First-principles data

[PET-OMat-S (machine-learned potential)] orthorhombic CoPt3Ni2Cu6 (Pmm2), -1.2% biaxial strain in the (100) plane: mean atomic volume = 12.5 Å³ per atom
[SevenNet-0 (machine-learned potential)] tetragonal GeSiO4 (I-4): mean atomic volume = 16.1 Å³ per atom
[MACE-MPA-0 (machine-learned potential)] orthorhombic TiTa2NbC4 (Cmmm), +0.8% biaxial strain in the (001) plane: mean atomic volume = 11.1 Å³ per atom
[DFT-r2SCAN] rhombohedral CoNi2Cu2 (R3m): mean atomic volume = 10.9 Å³ per atom
[DFT-r2SCAN] monoclinic CuAlMo2O8 (P2): mean atomic volume = 10.3 Å³ per atom
[DFT-PBE] rhombohedral BaTiO3 (R-3): mean atomic volume = 14.9 Å³ per atom; vs experimental value: BaTiO3 (R3m): volume = 12.84 Å³/atom (diffraction)
[DFT-PBE] α-HScO2: mean atomic volume = 10.1 Å³ per atom
[DFT-PBEsol] Nb3Au (Pm-3n), +3% uniaxial strain along [110]: mean atomic volume = 17.4 Å³ per atom; vs experimental value: unstrained Nb3Au (Pm-3n): volume = 17.56 Å³/atom (diffraction)
[PET-OMat-S (machine-learned potential)] Ni4AuCuSn2 (R-3m): mean atomic volume = 14.1 Å³ per atom
[rVV10] B2 NbRu (Pm-3m): mean atomic volume = 16.3 Å³ per atom; vs experimental value: volume = 16.14 Å³/atom (diffraction)
[DFT-PBEsol] CdMnTe2 (Cm), -0.75% uniaxial strain along [010]: mean atomic volume = 31.4 Å³ per atom
[DFT-PBEsol] TiWTe8 (P422), +2.4% biaxial strain in the (001) plane: mean atomic volume = 29.1 Å³ per atom